Computed values

| formula | space group | system | method | remark | result | experiment |
|---|---|---|---|---|---|---|
| In2AlSb3 | C2221 | - | PET-OMAD-S+D3(BJ) (machine-learned potential) | - | Hill-averaged shear modulus G_H 21.81 GPa; modulus of elasticity (Hill average) 56.91 GPa; Poisson's ratio ν_H in the Hill approximation 0.305; Vickers hardness (empirical model) 3.293 GPa; aggregate compressional wave velocity V_P 3.769 km/s; aggregate shear-wave velocity V_S 1.997 km/s | - |
| LaAgO2 | R-3m | - | SevenNet-l3i5 (machine-learned potential) | - | elastic constant C44 9.76 GPa; Poisson's ratio ν_H in the Hill approximation 0.385 | - |
| Co2Ni3Cu3 | P4mm | +2% biaxial strain in the (110) plane, other dimensions held | PBEsol | - | spin polarization around the Fermi energy -66.93 %; average in-plane stress (tensile positive) 7.547 GPa | - |
| Li2NbBiO6 | R3 | +1.2% biaxial strain in the (0001) plane | HSE06@PBE | - | calculated direct gap E_g,dir 2.829 eV | - |
| Na2BiSbO6 | R3 | +2% biaxial strain in the (0001) plane | PBE | - | cell parameter a 5.644 Å; cell length c 16.07 Å; density 5.311 g/cm^3; average nearest-neighbor distance ⟨d_NN⟩ 2.127 Å; smallest first-neighbour distance of bismuth 2.155 Å; distance from Bi to its farthest first-shell neighbor 2.188 Å | - |
| Na2Li2OTe | R-3m | - | PBE | - | atomic volume 21.1 Å³/atom | - |
| ordered Cd0.5Mg0.5CS3 | R-3 | - | PBE | - | atomic volume 19.8 Å³/atom | - |
| PdMoTe4 | P-3m1 | at 2 GPa | rev-vdW-DF2 | - | (V − V_0)/V_0 -3.603 % | - |
| YScAlN3 | P3m1 | - | PBEsol | doubtful: the gap is so narrow that the bands may be inverted | average electron effective mass 0.27 m_0 | - |
| B1 ZrN | - | - | PW91 | - | atomic volume 12.2 Å³/atom | volume 11.99 Å³/atom (diffraction) |
| rhombohedral Sb | R-3m | - | PBE | doubtful | DOS within ~0.2 eV of E_F 0.063 states/eV per atom; E − E(Pm-3m) -64.46 meV per atom | - |
| TaBiO4 | Cmcm | - | PBEsol | - | formation enthalpy -2.35 eV/atom | - |
| YGaAl2N4 | P3m1 | - | PBE | - | average electron effective mass 0.22 m_0 | - |
| SrHfZn2 | P4/mmm | -1% uniaxial strain along [001] | SevenNet-0 (machine-learned potential) | - | E_strained − E_unstrained 0.278 meV per atom; uniaxial stress (tension positive) -0.378 GPa | - |
| YZnIn | Imma | +3% uniaxial strain along [010] | revPBE | - | atomic volume 23.3 Å³/atom | - |
| ZrNbN2 | P4/mmm | +3.6% biaxial strain in the (001) plane, other dimensions held | PBE | without LO-TO splitting | highest phonon wavenumber at q = 0 (without LO–TO splitting) 470 cm-1 | - |
| beta-Si3N4 | P63/m | -1% biaxial strain in the (10-10) plane | HSE06@PBE | - | calculated direct gap E_g,dir 6.101 eV | unstrained Si3N4 (γ, spinel, Fd-3m): band gap 5.05 eV |
| Ag2PbPI | P3m1 | - | HSE06@PBE | - | calculated direct gap E_g,dir 1.366 eV | - |
| ordered ZrS1.25Se0.75 | Cm | - | MACE-MPA-0 (machine-learned potential) | - | atomic volume 25.5 Å³/atom | - |
| ordered W0.8Mo0.2 | Fmmm | -1% biaxial strain in the (100) plane | PBE | - | cell parameter a 3.206 Å; unit cell dimension b 4.456 Å; cell length c 22.28 Å; density 17.35 g/cm^3; average nearest-neighbor distance ⟨d_NN⟩ 2.741 Å; smallest first-neighbour distance of tungsten 2.738 Å | - |
| Li2PtMnF7 | Imma | - | r2SCAN | - | magnetization M 0.43 μB/atom | - |
| In3Ga2AlAs6 | P3m1 | - | PBEsol | - | formation enthalpy -0.23 eV/atom | - |
| Ir2Ni6TiSi3 | Pm | - | PET-OMat-S (machine-learned potential) | - | formation enthalpy -0.53 eV/atom | - |
| epsilon-Bi2O3 | Pccn | -1% biaxial strain in the (100) plane | PBE+D3 | - | atomic volume 18.5 Å³/atom | unstrained Bi2O3 (Pccn): volume 17.62 Å³/atom (293 K, diffraction) |
| Sb2Se2Te | - | freestanding sheet, +1.5% biaxial strain in its plane | GLLB-SC | - | calculated direct gap E_g,dir 1.684 eV | - |
| ordered Mg0.25Cd0.25Zn0.5O | Amm2 | - | MACE-MPA-0+D3(BJ) (machine-learned potential) | without LO-TO splitting | highest phonon wavenumber at q = 0 (without LO–TO splitting) 565 cm-1 | - |
| Zr2CTe | P63/mmc | - | SevenNet-0 (machine-learned potential) | - | elastic constant C44 72.01 GPa; Poisson's ratio ν_H in the Hill approximation 0.276; aggregate compressional wave velocity V_P 5.436 km/s; aggregate shear-wave velocity V_S 3.025 km/s; Debye temperature Θ_D from the average sound velocity 379.3 K | - |
| TiRuO4 | P-421m | +0.5% uniaxial strain along [001] | AM05 | - | DOS within ~0.4 eV of E_F 0.532 states/eV per atom | - |
| Ba2TiMnO6 | P4/mmm | - | PET-OMat-S (machine-learned potential) | not the ground state | Hill-averaged shear modulus G_H 93.95 GPa; modulus of elasticity (Hill average) 229.2 GPa; elastic constant C11 227.7 GPa; elastic constant C12 87.14 GPa; elastic constant C13 85.83 GPa; elastic constant C33 255.9 GPa | - |
| GeSb2Se4 | - | sheet, +1.5% biaxial strain in its plane | r2SCAN | doubtful | E_vac − E_VBM 5.92 eV | - |
| AlAs | Cmcm | - | PBE | doubtful | formation enthalpy -0.22 eV/atom | AlAs (zincblende, F-43m): formation enthalpy -116.3 kJ/mol (300 K) |
| GaAlO3 | Cm | +1.6% biaxial strain in the (001) plane | PET-MAD-S 1.6 (machine-learned potential) | - | E_strained − E_unstrained 6.123 meV per atom; average in-plane stress (tensile positive) 6.000 GPa | - |